Calculated properties

Within HSE06+D3, SiCl₂F₃I (#64) (remark: doubtful: it relaxed to a cell whose proportions differ from the given one's by over 8%) is found to have a V/N of 24.0 Å³ per atom.

Within HISS, D022 NbAl₃ (#139) is found to have a V/N of 15.6 Å³ per atom.

In the lab, Ca2CrN3 (P-1) shows a volume of 13.78 Å³/atom (173 K, diffraction). Ca₂CrN₃ (#2) was studied in GAM, where its V/N equals 14.1 Å³ per atom.

In₂BPAs₂ (#6) was studied in DFT (r2SCAN), where its V/N equals 22.5 Å³ per atom.

V₆AlSn (#147) was studied in r2SCAN+D3(BJ)-ATM, where its V/N equals 14.2 Å³ per atom.

When CuZr2Sb3 (P-4m2) is measured, the volume is 22.51 Å³/atom (diffraction). Within DFT-LDA, CuZr₂Sb₃ (#115) is found to have a V/N of 21.1 Å³ per atom.

PtCoCu₆ (#123) (+2.4% (001) biaxial strain) was studied in EAM (force field), where its V/N equals 11.8 Å³ per atom.

Ca₅Pt₂Sn (#140) was studied in DFT (PBEsol), where its V/N equals 26.8 Å³ per atom.

Nb₃ZnIn₂ (#123) (pressure: 9 GPa) was studied in PET-OMAD-S (machine-learned potential), where its V/N equals 16.8 Å³ per atom.

Within PET-OMat-S (machine-learned potential), NbVN2 (Pmm2) is found to have a V/N of 9.9 Å³ per atom.

Within AM05, Pd₂CuSn (#225) is found to have a V/N of 15.1 Å³ per atom.

Mn₂Co₃Pt₄Ni₃ (#10) (+3% (001) biaxial strain) was studied in DFT (PBEsol), where its V/N equals 12.7 Å³ per atom.

In the lab, ScP (Fm-3m) shows a volume of 18.74 Å³/atom (diffraction). B1 ScP was studied in DFT (PBEsol), where its V/N equals 18.1 Å³ per atom.

In experiments on unstrained SiC (F-43m), the volume is 10.35 Å³/atom (diffraction). Within PET-OMAD-S (machine-learned potential), 3C-SiC (+1% (111) biaxial strain) is found to have a V/N of 10.5 Å³ per atom.

Experimentally, Ag3P11 (Cm) has a volume of 20.31 Å³/atom (diffraction). Within PET-OMAD-S (machine-learned potential), Ag₃P₁₁ (#8) is found to have a V/N of 19.8 Å³ per atom.

LiSc₂CSn (#123) was studied in DFT (PBEsol), where its V/N equals 17.0 Å³ per atom.

Within r2SCAN+SOC, In5Ga3P8 (C2/m) is found to have a V/N of 19.2 Å³ per atom.

IrSb (#216) was studied in DFT-LDA, where its V/N equals 24.2 Å³ per atom.

MnFe₂Co₃ (#12) was studied in MEAM (force field), where its V/N equals 11.4 Å³ per atom.

Zr₄Mo₄SiGe₃ (#6) was studied in HISS, where its V/N equals 17.0 Å³ per atom.

Within rVV10, C₈H₈O₂Te₂ (#2) (pressure: 6 GPa) is found to have a V/N of 9.3 Å³ per atom.

Ge4SnS2Se3 (R-3m) was studied in DFT (PBEsol), where its V/N equals 21.4 Å³ per atom.

Sn3HfSSe7 (Cm) was studied in optB88-vdW, where its V/N equals 26.8 Å³ per atom.

Within DFT (PBEsol), Cu₂Cr₃TaS₈ (#166) (parallel magnetic moments) is found to have a V/N of 16.7 Å³ per atom.

CdTiCl₆ (#148) was studied in DFT (PBEsol), where its V/N equals 22.9 Å³ per atom.

Cu₇Ag (#225) was studied in PET-OMAD-S (machine-learned potential), where its V/N equals 12.1 Å³ per atom.

Experimentally, unstrained SrGaSiH (P3m1) has a volume of 19.00 Å³/atom (diffraction). SrGaSiH (#156) (-2.4% (101̄0) biaxial strain) was studied in DFT (PBEsol), where its V/N equals 17.6 Å³ per atom.

NiGe₄ (#152) (+2% (0001) biaxial strain) was studied in DFT (r2SCAN), where its V/N equals 17.1 Å³ per atom.

In the lab, unstrained CV2 (Pbcn) shows a volume of 10.99 Å³/atom (diffraction). Within DFT (r2SCAN), CV₂ (#164) (+2.4% uniaxial deformation along [0001]) is found to have a V/N of 10.9 Å³ per atom.

B₃N₂P (#42) (pressure: 2 GPa) was studied in rev-vdW-DF2, where its V/N equals 10.8 Å³ per atom.

Within MS-B86bl, Ta₂Co₆B (#225) (spin-restricted) is found to have a V/N of 11.0 Å³ per atom.

MgZn₅Se₂Te₄ (#156) was studied in hybrid DFT (HSE06), where its V/N equals 27.7 Å³ per atom.